DFT results

formula	space group	case	method	remark	result	measured
PbO (lead(II) oxide)	-	ultrathin sheet	PBEsol	-	mean distance to the nearest neighbour 2.312 Å; height between the outermost atoms 2.397 Å; lattice constant a 3.954 Å; mean distance from the Pb site to its 4 nearest neighbours 2.312 Å	-
CrPd2NiB2	C222	-	PBE	-	magnetic moment 0.24 μB per atom	-
Au8In3Bi	P-6m2	-	vdW-DF-C09	-	volume 19.7 Å³ per atom	-
SnSi3O8	C2/m	P = 9 GPa	rigid-ion Morse (force field)	-	volume 8.9 Å³ per atom	-
Pb2SnHfS6	Amm2	-	PBE	-	calculated band gap 0.00 eV	-
C2/c clinoferrosilite (ferrous metasilicate)	-	↑↓↑↓ spin stacking of (001) planes	LDA+U	-	largest spin moment on one atom 3.595 μB	-
cubic strontium stannate	Pm-3m	-	SevenNet-l3i5 (machine-learned potential)	-	formation energy -2.17 eV per atom	-
In3Al2P5	R3m	-	MACE-MPA-0 (machine-learned potential)	-	elastic constant C44 29.39 GPa; Poisson's ratio (Hill average) 0.311; Vickers hardness (empirical estimate) 5.237 GPa; longitudinal speed of sound in a polycrystal 5.760 km/s; transverse speed of sound in a polycrystal 3.018 km/s; elastic Debye temperature 347.8 K	-
Ge2C3	R3m	-	vdW-DF	-	calculated band gap 0.00 eV	-
PtMn	P4/mmm	-	PET-OMat-S (machine-learned potential)	doubtful: it relaxed to a cell whose proportions differ from the given one's by over 8%	volume 15.0 Å³ per atom	volume 14.66 Å³/atom (diffraction)
Si3N4 (silicon nitride)	P63/m	at a pressure of 20 GPa, P63 starting geometry	HSE06	-	calculated smallest direct gap 6.211 eV	Si3N4 (cubic spinel, Fd-3m) at ambient pressure: band gap 4.8 eV (powder, soft X-ray absorption and emission spectroscopy)
W2Mo2Se3Te5	Pm	-	rev-vdW-DF2	-	density of states within about 0.4 eV of the Fermi level 0.304 states/eV per atom	-
GaAl2N3	P3m1	+3% [0001] uniaxial strain, lateral dimensions fixed	PBEsol	-	mean distance to the nearest neighbour 1.923 Å; shortest distance from Al to its first shell of neighbours 1.915 Å; longest distance from Al to its first shell of neighbours 1.937 Å	-
SnSiO4	P2	+3% uniaxial strain along [100]	HSE06@PBE	-	calculated smallest direct gap 3.894 eV	-
β-gallium(II) sulfide	P63/mmc	-	r2SCAN+D4	-	lowest optical phonon at the zone centre (negative if imaginary) 22.05 cm⁻¹	-
Ti6TaVC4	Cm	-	PBE	-	density of states within about 0.4 eV of the Fermi level 0.657 states/eV per atom	-
VMoSe3Te	P3m1	-	rev-vdW-DF2	-	volume 21.4 Å³ per atom	-
LuZn3PAs2	P-6m2	+1% [0001] uniaxial strain, lateral dimensions fixed	PBE0@PBE	-	calculated band gap 2.21 eV	-
TiW3C2N2	P3m1	-	PET-OMAD-S (machine-learned potential)	-	bulk modulus 325 GPa	-
ZrTi2N3	P-3m1	uniaxially strained by +0.75% along [0001]	PET-OMAD-S (machine-learned potential)	-	energy relative to the unstrained cell 0.460 meV/atom; uniaxial stress, positive in tension 2.009 GPa	-
Y2V17B3	R-3m	-	PBE	-	largest spin moment on one atom 0.000 μB	-
La2FeVO6	P4/mmm	-	PBE	-	density 6.717 g/cm³; mean distance to the nearest neighbour 2.089 Å; lattice constant a 3.839 Å; lattice constant c 8.063 Å; mean distance from the Fe site to its 6 nearest neighbours 1.968 Å	-
MoWO6	P4/mmm	(001) plane strained biaxially by +1.5%, remaining dimensions unchanged	PET-OMat-S (machine-learned potential)	without LO-TO splitting	highest zone-center phonon 850 cm⁻¹	-
Cd2STe	R3m	+2% uniaxial strain along [1-100]	PBE	-	volume 31.6 Å³ per atom	-